Computed values

| compound | space group | case | theory | remark | result | lab value |
|---|---|---|---|---|---|---|
| (100) LuSb15Br48 surface | No. 8 | - | r²SCAN+rVV10 | - | surface energy 0.16 J/m2 | - |
| ScTaRu2 | Fm-3m | - | r²SCAN, for its lowest face | - | surface energy 2.55 J/m²; work function 4.27 eV | - |
| Ga<sub>2</sub>In<sub>3</sub>Co<sub>2</sub>Hf<sub>4</sub> | C2/m | - | r²SCAN | - | largest atomic moment 1.22 μB; magnetisation 0.00 T; size of the spin polarisation at Fermi level 0.00 %; lead of parallel spins over the best other order -21 meV per magnetic atom | - |
| Ta<sub>3</sub>Bi<sub>7</sub>O<sub>18</sub> | C2/m | (010) surface plane | r²SCAN | - | surface energy 0.74 J/m2 | - |
| Ti<sub>7</sub>ThPb<sub>8</sub>O<sub>32</sub> | Fmm2 | - | HSE | - | theoretical band gap 2.46 eV | - |
| NiErGe | Pnma | (201) surface plane, spin-paired calculation | r²SCAN | - | work function 3.56 eV | - |
| α-Ge<sub>3</sub>N<sub>4</sub> | - | (0001) surface plane | HSE06, as a correction to r²SCAN+rVV10 | about 0.3 eV less on a face of like energy | ionisation energy by HSE06 at the most stable face 7.51 eV; electron affinity by HSE06 3.65 eV | - |
| Pt<sub>2</sub>MnSc | P4/mmm | - | r²SCAN | - | net magnetic moment 0.00 μB/atom | - |
| Mo<sub>40</sub>B<sub>24</sub>S | P422 | spin-paired calculation | r²SCAN | - | formation energy -0.32 eV/atom | - |
| InPdMg | F-43m | (111) surface plane | r²SCAN | on the Mg side of (111), with the saddle 0.14 eV below the gas | barrier to splitting gaseous H2O in r2SCAN 0.00 eV | - |
| corundum-type Ga<sub>2</sub>O<sub>3</sub> | - | - | HSE | - | volume 9.6 Å³/atom | Ga2O3 (C2/m): volume 10.44 Å³/atom (273 K, diffraction) |
| AuIrBa<sub>6</sub> | C2/m | - | r²SCAN | - | formation energy -0.35 eV/atom | - |
| Al<sub>2</sub>CaSe<sub>2</sub>S<sub>2</sub> | Fddd | spin-paired calculation | r²SCAN+rVV10 | - | formation energy -1.52 eV/atom | - |
| YLa<sub>3</sub>O<sub>6</sub> | R-3 | (12-32) surface plane | r²SCAN | - | surface energy 1.08 J/m2 | - |
| Hg<sub>3</sub>Hf<sub>5</sub> | I4/mcm | - | r²SCAN | - | shear modulus 45 GPa; Young's modulus 122 GPa | - |
| Co<sub>9</sub>Si<sub>4</sub>B<sub>2</sub> | I-42m | - | r²SCAN | - | largest atomic moment 0.85 μB; magnetisation 0.50 T; size of the spin polarisation at Fermi level 17 %; lead of parallel spins over the best other order 44 meV per magnetic atom | - |